{"formula": "alpha-PbO2-type tin dioxide", "case": "ε_biax = +1.6% in the (001) plane", "xc": "DFT (PBEsol)", "strain energy [meV/atom]": 5.567, "average in-plane stress (tensile positive) [GPa]": 4.557}
{"formula": "MnCu4In", "sg": "F-43m", "xc": "PBEsol+DMFT", "maximum long-time d-shell magnetic moment in the paramagnetic phase [Bohr magnetons]": 3.732, "largest equal-time local magnetic moment of any d shell [Bohr magnetons]": 3.830}
{"formula": "Ti2Bi", "sg": "I4/mmm", "case": "ε_biax = +3% in the (100) plane", "xc": "r2SCAN meta-GGA", "cell parameter along the c axis [Å]": 14.70, "calculated density [g/cm3]": 8.120, "mean nearest-neighbour (NN) spacing [Å]": 2.917, "shortest Bi–X distance (X in the first shell) [Å]": 2.917, "longest Bi–neighbour distance in the first coordination sphere [Å]": 3.031, "(100) out-of-plane strain [%]": -4.276}
{"formula": "Hf3NbNi2", "sg": "Fmm2", "xc": "r2SCAN meta-GGA", "remark": "doubtful: two programs disagree under PBEsol", "cell parameter along the c axis [Å]": 8.704}
{"formula": "LaCu2InO4", "sg": "P-3m1", "xc": "DFT (PBEsol)", "E_f [eV atom⁻¹]": -1.65}
{"formula": "MgHg6Te7", "sg": "R3m", "case": "[0001] axis strained uniaxially by +1.6%", "xc": "HISS", "average volume per atom [Å^3/atom]": 34.7}
{"formula": "2H-aluminum nitride", "case": "-3.6% (10-10) biaxial strain, out-of-plane dimension fixed", "xc": "DFT-LDA", "computed E_g (direct) [eV]": 4.912, "experiment": "unstrained AlN (adamantine, P63mc): band gap = 6.2 eV (300 K)"}
{"formula": "MoRu2Ni", "sg": "P4/mmm", "xc": "DFT (PBEsol)", "lowest zone-center optical phonon frequency (negative if imaginary) [cm^-1]": 122.0}
{"formula": "Sc2TiAuC", "sg": "P4/mmm", "case": "pressure: 4 GPa", "xc": "r²SCAN+rVV10", "average volume per atom [Å^3/atom]": 16.1}
{"formula": "GeNb3C3Sn", "sg": "Pmm2", "case": "+1% biaxial strain in the (001) plane", "xc": "r²SCAN+rVV10", "a-axis lattice constant [Å]": 3.504, "unit-cell parameter b [Å]": 3.519, "cell parameter along the c axis [Å]": 10.97, "calculated density [g/cm3]": 6.213, "mean nearest-neighbour (NN) spacing [Å]": 2.152, "shortest C–X distance (X in the first shell) [Å]": 2.032}
{"formula": "L12 TiCo3", "sg": "Pm-3m", "case": "+0.75% biaxial strain in the (001) plane", "xc": "MEAM (force field)", "average volume per atom [Å^3/atom]": 11.8, "experiment": "unstrained TiCo3 (Pm-3m): volume = 11.38 Å³/atom (diffraction)"}
{"formula": "Ge2S3Se", "sg": "Cm", "xc": "B3PW91", "computed bandgap [eV]": 2.68}
{"formula": "Hf2RhPt3", "sg": "P4mm", "xc": "r²SCAN+rVV10", "remark": "doubtful: it includes the strain energy of another functional's geometry", "E_f [eV atom⁻¹]": -0.98}
{"formula": "Cs2AgRhH6", "sg": "P-3m1", "xc": "DFT (PBEsol)", "harmonic mean of the directional hole effective masses [mₑ]": 1.509, "G_Hill [GPa]": 9.53, "Young's modulus (Voigt–Reuss–Hill average) [GPa]": 24.84, "C11 [GPa]": 30.06, "C12 [GPa]": 12.86}
{"formula": "Na3Hg2In3Te8", "sg": "P-4", "xc": "r2SCAN meta-GGA", "lowest zone-center optical phonon frequency (negative if imaginary) [cm^-1]": 11.07}
{"formula": "MgNiTh2N4", "sg": "Pmm2", "xc": "MACE-MPA-0 (machine-learned potential)", "remark": "doubtful: it relaxed to a cell whose proportions differ from the given one's by over 8%", "lowest zone-center optical phonon frequency (negative if imaginary) [cm^-1]": -110.8}